Simulation summary

[PBEsol] RuRh2CoAl4 (space group P4mm), -0.75% biaxial strain in the (001) plane: unit cell dimension a = 2.920 angstrom, length of lattice vector c = 11.80 angstrom, mass density = 7.817 g/cm^3, average nearest-neighbor distance = 2.519 angstrom, shortest Co–X distance (X in the first shell) = 2.465 angstrom, longest center-to-vertex distance in the Co coordination polyhedron = 2.507 angstrom
[r2SCAN] Ag2Mg (space group Fd-3m, No. 227): DOS near EF (about ±0.2 eV) = 0.386 states/eV per atom, VRH shear modulus G = 26.74 GPa, aggregate Young's modulus Y (VRH) = 72.07 GPa, elastic stiffness constant C11 = 103.0 GPa, elastic stiffness constant C12 = 66.87 GPa, elastic stiffness constant C44 = 34.75 GPa
[r2SCAN+rVV10] VMo2WSe8 (space group P-6m2, No. 187), +1% biaxial strain in the (0001) plane: DOS near EF (about ±0.4 eV) = 0.117 states/eV per atom, spin polarization P close to the Fermi level = -19.01 %, largest on-site spin moment = 1.096 Bohr magnetons
[r2SCAN] AlTiAs (space group Fdd2, No. 43), +3.6% biaxial strain in the (001) plane: longest center-to-vertex distance in the Ti coordination polyhedron = 2.978 angstrom, εzz (z normal to the (001) plane) = -0.963 %
[PBE] cubic barium metatitanate (space group Pm-3m, No. 221), -3% biaxial strain in the (110) plane: strain-induced change in total energy = 27.75 meV atom⁻¹, avg. in-plane stress (+ = tension) = -12.05 GPa
[PBE] ScGdTe2 (space group R-3m, No. 166), -0.8% uniaxial strain along [1-100] (remark: doubtful): DOS near EF (about ±0.2 eV) = 1.005 states/eV per atom, spin polarization P close to the Fermi level = -44.18 %
[PBE+D3(BJ)] Sn5CdO6 (space group P4mm, No. 99), on the lattice of MgSn5O6: average nearest-neighbor distance = 2.226 angstrom, Cd-site bond length averaged over the 4 nearest neighbours = 2.209 angstrom
[PBE] In3Cu (space group P63/mmc, No. 194): average volume per atom = 24 A^3/atom
[MACE-MPA-0 (machine-learned potential)] MoSSe, sheet, -1.5% uniaxial strain in its plane, at right angles to a shortest lattice vector: strain-induced change in total energy = 2.920 meV atom⁻¹, uniaxial stress (tension positive) = -2.052 N/m
[PBE+D3(BJ)] ZrHfS2Se2 (space group P-3m1, No. 164): lowest ω_opt(Γ) (< 0 if imaginary) = 28.74 cm^-1
[HSE06] SnZnO2 (space group Pm, No. 6): computed energy band gap = 1.1 eV
[r2SCAN] wurtzite beryllium selenide (space group P63mc, No. 186): average volume per atom = 17 A^3/atom
[r2SCAN] nickel monogermanide (NiGe) (space group P63/mmc, No. 194): DOS near EF (about ±0.2 eV) = 0.459 states/eV per atom, average vF = 7.348 10⁵ m/s, VRH shear modulus G = 56.28 GPa, aggregate Young's modulus Y (VRH) = 150.6 GPa, energy difference ΔE with respect to the Pnma phase = 29.13 meV atom⁻¹, Poisson's ratio (Voigt–Reuss–Hill average) = 0.338
[LDA] boron nitride (BN) (space group P-6m2, No. 187), +2% biaxial strain in the (0001) plane (remark: without LO-TO splitting): highest Γ-point phonon frequency = 1282 cm^-1; vs experiment: unstrained BN (hexagonal, AA' stacking, P63/mmc): highest zone-centre phonon = 1366 cm⁻¹ (Raman spectroscopy)
[PBE] GaSbBr6, sheet, +1.5% biaxial strain in its plane: strain-induced change in total energy = 1.543 meV atom⁻¹, mean in-plane stress (σxx + σyy)/2 (negative in compression) = 0.354 N/m
[PBE+U] Sr3PdVO6 (space group R-3c): unit cell dimension a = 9.700 angstrom, length of lattice vector c = 11.36 angstrom
[PBEsol] LaPt2GeGa (space group Pmm2, No. 25), on the lattice of LaPt2GeSi: average nearest-neighbor distance = 2.618 angstrom, avg. 1NN shell distance (Ga site) = 2.498 angstrom
[PBE] cubic aluminium arsenide, -1% uniaxial strain along [111]: static dielectric constant ε0 = 12; vs experiment: unstrained AlAs (zincblende, F-43m): static permittivity = 10.1 (298 K)
[GLLB-SC] AlZnScC2 (space group P-4m2, No. 115), at 12 GPa: computed energy band gap = 1.6 eV
[HSE06@PBE] HfGeZr2O8 (space group P1, No. 1), -1.5% uniaxial strain along [100]: computed smallest valence-to-conduction band gap at the same k-point = 5.905 eV
[PET-OMat-S (machine-learned potential)] AlNb3C2N2 (space group Cm, No. 8): bulk modulus K = 245 GPa
[PBE+D3(BJ)] Ca3La3Sn2 (space group Pmmm), -1.5% biaxial strain in the (001) plane: DOS near EF (about ±0.2 eV) = 1.000 states/eV per atom
[r2SCAN+rVV10] PdPt5Ge2Si (space group Amm2, No. 38), at 9 GPa: DOS near EF (about ±0.2 eV) = 0.201 states/eV per atom
[HSE06@PBE] cadmium zirconate (CdZrO3) (space group R3c, No. 161), -3% uniaxial strain along [1-100]: computed energy band gap = 4.2 eV